DFT results

When Ga3N2P in P3m1 is calculated with PBE, the mean atomic volume is 14.9 A^3/atom.

When SbNiS3 in C2/m (at 1.5 GPa) is calculated with LDA, the mean atomic volume is 18.0 A^3/atom.

When Al2Ti4CO in P-3m1 is calculated with PBE, the mean atomic volume is 13.6 A^3/atom.

When the magnesium thallium aluminum chloride Mg2TlAlCl8 in Cmmm (pressurized to 2 GPa) is calculated with PET-OMat-S (machine-learned potential), the mean atomic volume is 24.1 A^3/atom.

We ran r2SCAN on the Cu-In compound Cu2In3 in C2/m (pressurized to 7.5 GPa) and found that its mean atomic volume is 17.7 A^3/atom.

We ran PBEsol on ordered Hf0.5Zr0.5O2 in P21212 and found that its mean atomic volume is 12.2 A^3/atom.

When the barium titanium lead oxide Ba2TiPbO6 in Amm2 (-3% uniaxial strain parallel to [100]) is calculated with MACE-MPA-0+D3(BJ) (machine-learned potential), the mean atomic volume is 14.8 A^3/atom.

When the Co-Ag-Cu compound Co2Ag3Cu in P2/m is calculated with LDA, the mean atomic volume is 13.5 A^3/atom.

When ordered W0.5Mo0.5Se2 in Pmma (biaxial ε_∥ = +2%, (100) plane) is calculated with PBE+D3(BJ), the mean atomic volume is 20.5 A^3/atom.

We ran PET-OMat-S (machine-learned potential) on Fe2Pt3Pd3 in P4mm (-0.75% biaxial strain in the (001) plane) and found that its mean atomic volume is 14.7 A^3/atom.

We ran PET-MAD-S 1.6 (machine-learned potential) on the hafnium niobium nitride Hf3NbN4 in P2/m and found that its mean atomic volume is 11.5 A^3/atom.

We ran PBEsol+D3(BJ) on ordered AlSe0.75S0.25 in P3m1 (biaxial ε_∥ = +1.6%, (0001) plane) and found that its mean atomic volume is 23.5 A^3/atom.

When the Hf-Au-In compound Hf2Au3In3 in Amm2 is calculated with PBEsol, the mean atomic volume is 19.4 A^3/atom.

When 33R-SiC (-0.5% uniaxial strain parallel to [1-100]) is calculated with PBE, the mean atomic volume is 10.5 A^3/atom. When unstrained SiC (P3m1) is measured, the volume is 10.33 Å³/atom (diffraction).

When ordered Al0.5Ga0.5B2N3 in Pm (biaxial ε_∥ = -1%, (001) plane) is calculated with CHGNet 0.3.0 (machine-learned potential), the mean atomic volume is 7.4 A^3/atom.

When C15 LaNi2 in Fd-3m (+1% biaxial strain in the (110) plane) is calculated with PET-OMat-S (machine-learned potential), the mean atomic volume is 16.6 A^3/atom. Experimentally, unstrained LaNi2 (Fd-3m) has a volume of 15.86 Å³/atom (diffraction).

We ran LDA on GeO2 in C2/c and found that its mean atomic volume is 14.3 A^3/atom. In experiments on GeO2 (P42/mnm), the volume is 9.26 Å³/atom (diffraction).

When PbSnS2 in R-3m is calculated with vdW-DF-cx, the mean atomic volume is 25.6 A^3/atom.

When LaVO2S in P4/mmm is calculated with PBEsol, the mean atomic volume is 14.1 A^3/atom.

When Zn3Cd3S5Se in Pmm2 is calculated with PBEsol, the mean atomic volume is 18.2 A^3/atom.

We ran SevenNet-l3i5+D3(BJ) (machine-learned potential) on ordered W0.5Mo0.5S1.75Se0.25 in P3m1 and found that its mean atomic volume is 17.7 A^3/atom.

We ran r2SCAN on ScInN2 in P4/mmm and found that its mean atomic volume is 12.1 A^3/atom.

We ran SevenNet-l3i5 (machine-learned potential) on the magnesium zinc oxide Mg5ZnO6 in C2/m (biaxial ε_∥ = +1.5%, (010) plane) and found that its mean atomic volume is 9.9 A^3/atom.

When NiSbP in P213 is calculated with PBE, the mean atomic volume is 16.9 A^3/atom.